| compound | space group | case | functional | remark | V/N [Å³/atom] | measured |
|---|---|---|---|---|---|---|
| SnPbBa2Se6 | P4/mmm | - | SevenNet-l3i5 (machine-learned potential) | - | 31.4 | - |
| Zr2CSi | Pmmn | - | r2SCAN meta-GGA | - | 16.3 | - |
| AlB2-type YB2 | P6/mmm | - | WC | - | 11.8 | volume = 12.12 Å³/atom (diffraction) |
| MgPbSSe | Pmm2 | - | PET-MAD-S 1.6 (machine-learned potential) | - | 30.5 | - |
| Hg3Mg3Se5S | Cm | +0.5% biaxial strain in the (001) plane | PET-OMat-S (machine-learned potential) | - | 28.3 | - |
| Mg2STe | P4/mmm | - | revTPSS | - | 22.2 | - |
| Al6Pt2NiRu3 | Cmmm | - | PET-OMat-S (machine-learned potential) | - | 13.7 | - |
| Fe4NiMgO8 | R3m | -0.8% biaxial strain in the (0001) plane | rigid-ion Morse (force field) | not the ground state | 10.0 | - |
| Sn2NiAg5 | Pmmn | +1.6% biaxial strain in the (100) plane | PET-OMat-S (machine-learned potential) | - | 18.5 | - |
| RuZrSr2O6 | I4/m | +0.5% uniaxial strain along [100] | MACE-MPA-0 (machine-learned potential) | - | 13.5 | - |
| spinel FeCr2S4 | Fd-3m | at 2.5 GPa | LAK | - | 18.0 | FeCr2S4 (Fd-3m) at ambient pressure: volume = 17.85 Å³/atom (diffraction) |
| ZnMgO2 | Pm | - | PBE+D3(BJ) | - | 12.0 | - |
| Cu3Sn | P63/mmc | +3% uniaxial strain along [1-100] | r2SCAN meta-GGA | - | 14.2 | unstrained Cu3Sn (Cmcm): volume = 14.27 Å³/atom (293 K, diffraction) |
| PbHfSrBaO6 | F-43m | - | r2SCAN meta-GGA | - | 14.8 | - |
| B3 AgBr | - | - | DFT (PBEsol) | - | 29.0 | AgBr (Fm-3m): volume = 24.04 Å³/atom (diffraction) |
| AlTiAs | Fdd2 | +3.6% biaxial strain in the (001) plane | r2SCAN meta-GGA | - | 16.7 | - |